* Cs2CuNbTe4 [Fddd]: r2SCANh calculated band gap 1.53 eV
* W6Mo3Se26S16 [P3]: HSE06+D3 calculated band gap 1.93 eV
* Ba3VSe5 [P-3c1]: HSE06 calculated band gap 0.51 eV
* Mg32CrV7O40 [P4/m]: r2SCAN+U calculated band gap 1.48 eV
* KMgTeCl [P21/c]: DD-r2SCANH with spin-orbit coupling calculated band gap 4.63 eV
* CuBF4 [I-4]: HSE06 calculated band gap 3.76 eV
* Ag2ZnGeS4 [Pc]: DD-r2SCANH with spin-orbit coupling calculated band gap 2.61 eV; vs measured: Ag2ZnGeS4 (phase not stated): band gap = 2.5 eV (powder)
* KGd(CO3)2 [Pmc21]: HSE06 calculated band gap 5.53 eV
* LaPd3Si [P4/nmm]: r²SCAN calculated band gap 0.00 eV
* K3Sr2NbO6 [Fddd]: r²SCAN calculated band gap 4.04 eV
* BaCa2Zn3Te2O12 [I41/acd]: r²SCAN calculated band gap 2.78 eV
* Ti3W [Fm-3m]: r²SCAN calculated band gap 0.00 eV
* NiAsP [Cc]: r²SCAN calculated band gap 0.67 eV
* K2Pt3Sb3 [P63/mcm]: HSE06 calculated band gap 0.00 eV
* Ca10(CO3)(PO4)6 [P1]: r²SCAN calculated band gap 5.87 eV
* Mg2P2Se6 [R-3]: HSE06 calculated band gap 3.06 eV
* LuWO4Cl [P-1]: DD-r2SCANH with spin-orbit coupling calculated band gap 6.09 eV
* LiTe [Pmmn]: r2SCAN+D4 calculated band gap 0.00 eV
* V16Mo16O87Te [Cm]: HSE06 calculated band gap 1.29 eV
* ZnIn6Al2SnN10 [P1]: r²SCAN calculated band gap 0.70 eV
* La2MoO6 [I41/acd]: HSE06 calculated band gap 4.00 eV; vs measured: optical gap = 3.65 eV (at an unstated temperature, by reflection spectroscopy, on a powder)
* CsMo2O4F5 [C2/c]: HSE06+D3 calculated band gap 4.88 eV
* NbPt [Pmma]: r²SCAN calculated band gap 0.00 eV; vs measured: NbPt (phase not stated): band gap = 0 eV (a metal, no gap)
* CdZnGaAlSbAsS2 [P21]: G0W0 with spin-orbit coupling calculated band gap 2.17 eV
* MnFeCoSb [P21/m]: r²SCAN calculated band gap 0.00 eV
* ordered Mg0.25Zn0.75O [Pmn21]: HSE06 calculated band gap 3.23 eV; vs measured: Mg0.25Zn0.75O (alloy, wurtzite, P63mc): band gap = 3.8 eV (film, 300 K, optical absorption)
* Ca4GeSeS4 [P21/m]: r2SCAN+rVV10 calculated band gap 0.80 eV
* HfMo2O8 [P63/m]: HSE06 calculated band gap 5.10 eV
* LiTl8YCu6F24 [Pm-3]: HSE06 calculated band gap 3.56 eV
* Cd3Si2Se6 [P-31c]: HSE06 calculated band gap 1.59 eV
* Mg6PdTe35O78 [P1]: HSE06 calculated band gap 1.95 eV
* Bi2O3 [P-421c]: G0W0 with spin-orbit coupling calculated band gap 2.61 eV; vs measured: band gap = 2.58 eV (β, tetragonal)